First-principles data

PBEsol predicts that Ti2SiGe (space group Pmma) has a formation enthalpy of -0.43 eV/atom.

r2SCAN+rVV10 predicts that tausonite (SrTiO3) (uniaxially strained by +1.6% along [110]) has a strain energy Es of 2.698 meV atom⁻¹ and a longitudinal stress in uniaxial tension (+) or compression (−) of 4.763 GPa.

PBE predicts that Al4PAs3 (space group Cm) has a polycrystalline longitudinal elastic wave velocity vl of 6.184 km s⁻¹, a transverse wave speed cT in a polycrystalline solid of 3.547 km s⁻¹ and a Debye temperature from elastic constants of 413.4 K.

CHGNet 0.3.0 (machine-learned potential) predicts that PdNi (space group P-6m2) (-1.5% biaxial strain in the (10-10) plane) has a mean atomic volume of 13.2 Å3/atom.

PBE gives NbW3 (space group Fm-3m) a C44 of 102.7 GPa, a polycrystalline Poisson's ratio ν (Hill average) of 0.311, a polycrystalline longitudinal elastic wave velocity vl of 5.151 km s⁻¹, a transverse wave speed cT in a polycrystalline solid of 2.699 km s⁻¹ and a Debye temperature from elastic constants of 352.5 K.

PBE predicts that stannite Cu2MnSnS4 (space group I-42m) has a net spin moment of 0.60 μB per atom. Experimentally, it has a saturation moment per atom of 0.5875 μB (in a saturating field, 1.4 K, vibrating-sample magnetometry).

r²SCAN predicts that cotunnite TiO2 has a mean atomic volume of 8.5 Å3/atom. Experiment gives TiO2 (P42/mnm) a volume of 10.39 Å³/atom (300 K, diffraction).

LDA predicts that VNbO4 (space group P21) (spins ferromagnetic) has a net spin moment of 0.33 μB per atom.

GFN1-xTB (tight binding) gives fluorite-type CoSi2 a lowest optical phonon frequency at Γ (imaginary shown as negative) of 308.6 cm⁻¹.

LDA predicts that CaMgH4 (space group P21/m) (ε_biax = -0.75% in the (010) plane) (remark: doubtful: it relaxed to a cell whose proportions differ from the given one's by over 8%) has a mean atomic volume of 9.8 Å3/atom.

MACE-MPA-0+D3(BJ) (machine-learned potential) gives ScIn2AlN4 (space group P-42m) a mean atomic volume of 13.8 Å3/atom.

PBEsol gives NiSi2 (space group Fm-3m) (-2.25% uniaxial strain along [110]) (remark: without LO-TO splitting) a maximum zone-center phonon frequency (no LO-TO splitting) of 359 cm⁻¹.

r2SCAN+D3(BJ) predicts that HfSSe (space group P2/m) has a mean Hf-site bond distance (CN = 6) of 2.604 angstrom.

r²SCAN predicts that Li2MnSiO4 (space group Fmm2) has a net spin moment of 0.00 μB per atom.

HSE06 gives a 2D form of In3GaTe4 (biaxial strain ε∥ = +1.5%) a calculated VBM–CBM gap of 1.65 eV.

PBE gives a 2D form of Ga4Se3Te3 (remark: doubtful) an ionization potential (IP) of 4.93 eV.